First-principles data

In experiments on Rb2SnBr6 (Fm-3m), the bulk modulus is 13.3 GPa (Brillouin scattering / ultrasonics). Within r2SCAN+rVV10, vacancy-ordered double perovskite Rb2SnBr6 in Fm-3m, #225 is found to have a shear modulus of 9.0 GPa, a Young modulus of 22.9 GPa, a Poisson's ratio of 0.28, a mass density of 4.30 g/cm^3, a bulk modulus B of 17.0 GPa and a universal anisotropy index A^U of 0.69.
Within r2SCAN+U, tetragonal CuZnSi4O10 in P4/ncc, #130 is found to have a maximum spin moment within an atomic sphere of 0.73 μ_B and an E(best non-AM order) − E(best AM order) of -0.4 meV per magnetic atom.
tetragonal CaAu8Zn4 in I4/mmm, #139 was studied in DFT-r2SCAN, where its real part of the dielectric function at 633 nm equals -21 and its imaginary part of the dielectric function at 633 nm equals 15.
rhombohedral MnSnF6 in R-3, #148 was studied in r2SCAN+U, where its elastic stiffness constant C15 equals -4.5 GPa.
Within DFT-r2SCAN, monoclinic V6CoIr5 in C2/m, #12 is found to have an average V Bader charge of 1.15 e, an average Co Bader charge of -0.43 e and an average Ir Bader charge of -1.29 e.
monoclinic Na2CeNpN4 in P2/m, #10 was studied in DFT-r2SCAN, where its m*_DOS (electrons) equals 3.8 mₑ, its effective density of states at the conduction band edge at 300 K equals 1.9e+20 cm⁻³, its ΔE to next CB (same spin) equals 0.02 eV, its valence-band hole effective mass equals 3.2 mₑ, its density-of-states mass m_d* for holes equals 3.7 mₑ and its N_V (300 K) equals 1.8e+20 cm⁻³.
tetragonal Ag2Zn3 in I4/mmm, #139 was studied in DFT-r2SCAN, where its unscreened Drude plasma energy equals 8.90 eV, its minimum unscreened plasma energy over polarizations equals 8.72 eV, its lowest plasmon energy equals 10.08 eV, its plasmonic quality factor −ε_1/ε_2 at 633 nm equals 0.80, its solar absorptance α_s (opaque) equals 20 % and its visible light transmission (VLT) through a 10 nm film equals 21 %.
tetragonal LaNiRhSnP in P4/nmm, #129 was studied in DFT-r2SCAN, where its volume equals 18.4 Å^3/atom.
Within r2SCAN+U, monoclinic Sr2FeRuO6 in C2/m, #12 is found to have a total magnetic moment per atom of 0.00 μB per atom.
tetragonal BaPd2Zn2 in I4/mmm, #139 was studied in DFT-r2SCAN, where its unscreened Drude plasma energy equals 4.64 eV, its minimum unscreened plasma energy over polarizations equals 3.48 eV, its lowest plasmon energy equals 9.59 eV, its plasmonic quality factor −ε_1/ε_2 at 633 nm equals 0.14, its solar absorptance α_s (opaque) equals 40 % and its visible light transmission (VLT) through a 10 nm film equals 29 %.
Within DFT-r2SCAN, hexagonal Sc3Ir2CuAl3 in P-62m, #189 is found to have a width of the photon-energy range with hyperbolic dispersion of 0.00 eV and an avg. Im ε_inter for λ from 800 to 2500 nm of 36.
Ce3CmZr4O14 in R-3m was studied in r2SCAN+U, where its volume equals 14.1 Å^3/atom.